Simulation summary

| crystal | space group | case | theory | remark | result | lab value |
|---|---|---|---|---|---|---|
| NbRh | No. 123 | - | BEEF-vdW | - | lowest optical phonon at the zone centre (negative if imaginary) 150.5 cm⁻¹ | - |
| B2 LuZn | - | - | r²SCAN+SOC | - | energy of formation -0.39 eV/atom | - |
| Li2MgBrCl3 | No. 38 | - | GGA-PBEsol | - | mean electron mass 0.36 m_e | - |
| Ti2TaSn | No. 225 | - | r²SCAN | - | electron-phonon coupling constant λ 0.421; electrons' mean free path at 300 K 3.515 nm | - |
| Hf3ZrO8 | No. 10 | - | GGA-PBEsol | - | static permittivity 30.3 | - |
| Rb2PdH2 | No. 139 | - | GGA-PBEsol | - | mean electron mass 0.32 m_e | - |
| InAsS3 | No. 36 | - | HSE06+D3(BJ) | - | energy of formation -0.50 eV/atom | - |
| HfPtSi | No. 44 | - | MACE-MPA-0 (machine-learned potential) | - | volume 16.8 Å³/atom | HfPtSi (Pnma): volume = 15.91 Å³/atom (diffraction) |
| K4HgSb2 | No. 166 | - | PET-OMAD-S+D3(BJ) (machine-learned potential) | - | bulk modulus 15 GPa | - |
| GaBr2I | P-1 | at 4 GPa | HSE06+D3 | - | lowest optical phonon at the zone centre (negative if imaginary) 42.50 cm⁻¹ | - |
| Fe3Ga2Al | No. 123 | - | PET-OMat-S (machine-learned potential) | - | volume 12.0 Å³/atom | - |
| CdZn4S3Te2 | Imm2 | - | r²SCAN | - | volume 24.1 Å³/atom | - |
| Ti2AlO | No. 194 | - | HSE12 | - | density of states within about 0.2 eV of the Fermi level 0.418 states/eV per atom | - |
| ScInF4 | No. 15 | - | DD-RSH-CAM | - | theoretical smallest direct gap 4.828 eV | - |
| HfZrSe2Te2 | No. 164 | (0001)-plane biaxial strain: -0.5% | rVV10 | - | volume 28.3 Å³/atom | - |
| MgHf2Zn | No. 99 | - | GGA-PBEsol | - | lowest optical phonon at the zone centre (negative if imaginary) 93.95 cm⁻¹; resistivity from phonons at 300 K (in the basal plane) 42.45 μΩ cm; resistivity from phonons at 300 K (along c) 80.37 μΩ cm; electron-phonon coupling constant λ 0.730; electrons' mean free path at 300 K 3.095 nm | - |
| zinc-blende CdSe | F-43m | +3% uniaxial strain along [110], other dimensions held | GGA-PBEsol | - | lowest optical phonon at the zone centre (negative if imaginary) 156.4 cm⁻¹ | - |
| YScIrZn | No. 216 | - | GGA-PBEsol | - | lowest optical phonon at the zone centre (negative if imaginary) 81.02 cm⁻¹; electron-phonon coupling constant λ 0.426; electrons' mean free path at 300 K 5.652 nm | - |
| ScB3N4 | No. 115 | - | GGA-PBEsol | without LO-TO splitting | top optical phonon 1075 cm-1 | - |
| RbCaSb | No. 129 | - | SCAN | - | theoretical band gap 1.99 eV | - |
| omega-titanium | - | - | r²SCAN-L | - | volume 17.0 Å³/atom | Ti (P63/mmc): volume = 17.66 Å³/atom (diffraction) |
| In2P2S2TeSe5 | No. 1 | - | r²SCAN | - | static permittivity 9.7 | - |
| ScAuSe2 | R3m | - | RPA@r²SCAN | - | energy of formation -1.07 eV/atom | - |
| indium(II) telluride | No. 12 | - | r²SCAN+D3(BJ) | - | density 5.637 g/cm³; mean distance to the nearest neighbour 2.811 Å; lattice constant a 18.40 Å; lattice constant b 4.323 Å; lattice constant c 11.01 Å; β of the conventional cell 101.8 ° | InTe (tetragonal, I4/mcm): density = 6.29 g/cm³ |